Computed values

Cu3 Nb1 S4 [P-43m], lattice fixed to that of Cu3VS4
functional: PBEsol
conduction-band effective mass: 1.19 mₑ

La1 Na1 O6 Ti2 [P4/mmm]
functional: LAK
conduction-band effective mass: 0.71 mₑ

Al1 Ga3 In2 N6 [Cm], biaxial ε∥ = -1.5%, (100) plane
functional: BLYP
conduction-band effective mass: 0.14 mₑ

scheelite-type AgTcO4
functional: r²SCAN+SOC
conduction-band effective mass: 1.10 mₑ

orthorhombic GeS
functional: GLLB-SC
conduction-band effective mass: 0.28 mₑ

Mn2 O4 Y1 [C2/c], biaxial ε∥ = +2%, (001) plane
functional: PBE
remark: not the ground state
conduction-band effective mass: 1.08 mₑ

Pb3CdS4 [R-3m], +1% biaxial strain in the (0001) plane
functional: PBE
conduction-band effective mass: 0.19 mₑ

Cd1 O3 Si1 [C2/m], -4.5% biaxial strain parallel to (100), zero out-of-plane strain
functional: PBE
conduction-band effective mass: 0.36 mₑ

Al1 Cl3 [C2/m]
functional: r2SCAN
conduction-band effective mass: 1.00 mₑ

Al1 Ga1 In2 O6 [P-6m2], -2.25% biaxial strain parallel to (0001), zero out-of-plane strain
functional: WC
conduction-band effective mass: 0.25 mₑ

cubic perovskite BaTiO3, ε_[110] = +0.5%, uniaxial
functional: r2SCAN
conduction-band effective mass: 0.62 mₑ
expt.: unstrained BaTiO3 (phase not stated): electron mass 10 m_e (smallest effective mass, slightly oxygen-deficient)

Ge2As2Te5 [P-3m1], at 0.5 GPa
functional: r2SCAN
remark: doubtful: the gap is so narrow that the bands may be inverted
conduction-band effective mass: 0.08 mₑ

Al1 In1 O3 [R3c]
functional: LAK
conduction-band effective mass: 0.32 mₑ

W3MoS2Se6 [Pm], +4.5% uniaxial strain along [010]
functional: PBEsol+SOC
remark: doubtful
conduction-band effective mass: 0.92 mₑ

ZrGeO4 [P-4m2]
functional: LDA
conduction-band effective mass: 0.27 mₑ

Ge2 N8 Si1 Zr3 [Pm]
functional: mBJ
remark: doubtful
conduction-band effective mass: 0.88 mₑ

GeSi2 [Cm], +0.8% uniaxial strain along [010]
functional: PBEsol
remark: doubtful: the gap is so narrow that the bands may be inverted
conduction-band effective mass: 0.24 mₑ

In4 S1 Se3 [P3m1]
functional: LDA
remark: doubtful: the gap is so narrow that the bands may be inverted
conduction-band effective mass: 0.06 mₑ

Bi1 Li2 Nb1 O6 [R3]
functional: LDA
conduction-band effective mass: 0.62 mₑ

Cd1 Pb1 S1 Se1 [Pmm2], lattice fixed to that of PbZnSSe
functional: PBEsol
conduction-band effective mass: 0.42 mₑ

CHf2O6 [C222]
functional: PBEsol
conduction-band effective mass: 0.59 mₑ

O6 Sb1 Sr1 Ta1 [F-43m]
functional: LAK
conduction-band effective mass: 0.37 mₑ

Li2 Nb1 O6 Ta1 [P4/m]
functional: PBE
conduction-band effective mass: 0.46 mₑ

La2 O2 Se1 [P-3m1]
functional: PBEsol
remark: doubtful
conduction-band effective mass: 0.84 mₑ

InGaZnO4 [R3m], -0.5% uniaxial strain along [0001]
functional: PBEsol
conduction-band effective mass: 0.19 mₑ
expt.: unstrained InGaZnO4 (R-3m): electron mass 0.2 m_e (Seebeck coefficient against carrier density)

InAl5P6 [P3m1]
functional: RPBE
conduction-band effective mass: 0.36 mₑ

O4 Sn3 Zn1 [R3m], under an applied pressure of 1 GPa
functional: rev-vdW-DF2
conduction-band effective mass: 0.65 mₑ

Mo1 Te4 W1 [Pmmn]
functional: LDA
remark: doubtful: the k-points may have missed a band edge, or a crossing of bands
conduction-band effective mass: 0.56 mₑ

F7 K2 Mn2 Rb1 [I4/mmm], biaxial ε∥ = +1%, (001) plane
functional: vdW-DF
remark: not the ground state
conduction-band effective mass: 2.98 mₑ

InB3N3As [Pmm2]
functional: r²SCAN+D3(BJ)
remark: doubtful
conduction-band effective mass: 0.60 mₑ

Cd1 Mn1 Se2 [Cm], biaxial ε∥ = -1.6%, (010) plane
functional: PBEsol
conduction-band effective mass: 0.17 mₑ

3R-MoS2 [R3m], +2.4% uniaxial strain along [11-20], other dimensions held
functional: non-SCC DFTB+LJ (tight binding)
remark: doubtful
conduction-band effective mass: 0.84 mₑ
expt.: MoS2 (P63/mmc): electron mass 0.85 m_e (approximate, electron-doped surface layer, density of order 1e13 cm-2, ARPES)